Calculated properties

When LaSc$_{3}$N$_{4}$ (P$\bar{4}$3m) is calculated with PET-MAD-S 1.6+D3(BJ) (machine-learned potential), the volume is 16 Å³ per atom.

When Pt$_{5}$Ag$_{3}$ (R$\bar{3}$m) is calculated with EAM (force field), the lowest optical phonon at the zone centre (negative if imaginary) is 67.84 cm⁻¹.

When ZnZrF$_{6}$ (R$\bar{3}$) ([0001] axis strained uniaxially by -1.6%) is calculated with HLE16, the calculated band gap is 6.9 eV.

When Re$_{3}$Si (Pm$\bar{3}$n) is calculated with r2SCAN meta-GGA, the energy of formation is 0.2 eV per atom. Experimentally, Re3Si (phase not stated) has a formation enthalpy of -12.6 kcal/mol, or -0.137 eV/atom (298 K).

When ZnCdO2 (P4/mmm) (+1.2% uniaxial strain along [001]) is calculated with r2SCAN meta-GGA (remark: without LO-TO splitting), the top optical phonon is 467 cm⁻¹.

We ran SevenNet-l3i5 (machine-learned potential) on In$_{5}$Al$_{2}$As$_{4}$Sb$_{3}$ (R3m) and found that its energy of formation is -0.2 eV per atom.

We ran optPBE-vdW on Hf$_{2}$Cr$_{3}$Mn (R$\bar{3}$m) and found that its volume is 15 Å³ per atom.

When Sr2CoZnO2Se2 (P3m1) (-1.5% uniaxial strain along [11-20], other dimensions held) is calculated with r2SCAN meta-GGA (remark: not the ground state; without LO-TO splitting), the top optical phonon is 635 cm⁻¹.

When ordered Zr$_{0.5}$Ti$_{0.5}$Au$_{4}$ (P4/m) is calculated with r2SCAN meta-GGA, the energy of formation is -0.4 eV per atom.

When CsAuCaTe2 (Cmme) is calculated with r2SCAN meta-GGA, the energy of formation is -1.2 eV per atom.

When YSc2AlO6 (R3) is calculated with r2SCAN meta-GGA, the calculated band gap is 4.9 eV.

When ordered Sc$_{0.25}$In$_{0.25}$Al$_{0.5}$N (P2/m) is calculated with HSE06 hybrid DFT, the calculated smallest direct gap is 3.207 eV.

We ran DFT-LDA on Ca2HgSi (Fm-3m) and found that its energy of formation is -0.6 eV per atom.

We ran DFT (PBEsol) on KLi$_{2}$SbSe$_{3}$S (Cm) and found that its mean electron mass is 0.52 electron masses.

We ran DFT (PBEsol) on Rb$_{2}$In$_{2}$PbSn (P4mm) and found that its volume is 35 Å³ per atom.

When AgCNS (R3m) is calculated with PET-MAD-S 1.6 (machine-learned potential), the energy of formation is 0.2 eV per atom. When AgCNS (C2/c) is measured, the formation enthalpy is 88 kJ/mol (298 K).

When InSnSb (P63mc) (+2.4% uniaxial strain along [0001]) is calculated with DFT (PBEsol), the volume is 29 Å³ per atom.

When TiRhAl5 (P4/mmm) is calculated with r2SCAN meta-GGA, the volume is 16 Å³ per atom.

We ran LDA (VWN) on C54 TiGe$_{2}$ (Fddd) and found that its density of states within about 0.2 eV of the Fermi level is 0.369 states/eV per atom.

We ran PET-OMAD-S+D3(BJ) (machine-learned potential) on CsCu$_{2}$VS$_{4}$ (Ama2) and found that its volume is 21 Å³ per atom.

When NaScTi2O6 (R3) is calculated with DFT (PBEsol) (remark: doubtful), the hole mass (harmonic mean over directions) is 2.439 m_e.

We ran SevenNet-0 (machine-learned potential) on WFe$_{3}$Si$_{2}$ (P4/mmm) ([100] axis strained uniaxially by +0.75%) and found that its lowest optical phonon at the zone centre (negative if imaginary) is 97.98 cm⁻¹.

We ran DFT (PBEsol) on LiLuSiCO$_{6}$ (R3) and found that its calculated band gap is 3.8 eV.

We ran DFT-LDA on ordered In$_{0.8}$Ga$_{0.2}$As$_{0.2}$Sb$_{0.8}$ (R3m) and found that its energy of formation is -0.1 eV per atom.

When ordered Mn$_{2}$Ga$_{0.5}$Al$_{0.5}$ (Cmmm) is calculated with r2SCAN meta-GGA, the lowest optical phonon at the zone centre (negative if imaginary) is 201.6 cm⁻¹.

When ordered Zr$_{1.5}$Ti$_{0.5}$NbN$_{3}$ (C2/m) is calculated with r2SCAN-L, the volume is 11 Å³ per atom.

We ran r2SCAN meta-GGA on MnAg$_{8}$ (I4/mmm) (remark: not the ground state) and found that its lowest optical phonon at the zone centre (negative if imaginary) is 86.06 cm⁻¹.

When SO2 (Pmc21) is calculated with HSE06+BSE, the binding energy of the lowest direct exciton is 2.014 eV, the energy of the lowest bright exciton is 4.390 eV and the refractive index at 589 nm with excitons is 1.886. Experimentally, SO2 (Aea2) has a refractive index of 1.48 (film, at 670 nm, 85 K, two-angle laser interferometry).

We ran HSE06 hybrid DFT on Ba$_{2}$TiMnSe$_{6}$ (P$\bar{3}$m1) (+1.5% isotropic strain within the (0001) plane) (remark: not the ground state) and found that its net moment is 0.3 μB per atom.

We ran HSE06 hybrid DFT on Ir$_{3}$Pd$_{3}$Ge$_{2}$Si (P$\bar{6}$) and found that its density of states within about 0.2 eV of the Fermi level is 0.461 states/eV per atom.

We ran HSE06 hybrid DFT on Nb$_{3}$CN$_{2}$ (Cm) and found that its density of states within about 0.2 eV of the Fermi level is 0.364 states/eV per atom.

When SrZn$_{3}$ (R$\bar{3}$m) is calculated with BEEF-vdW, the volume is 24 Å³ per atom.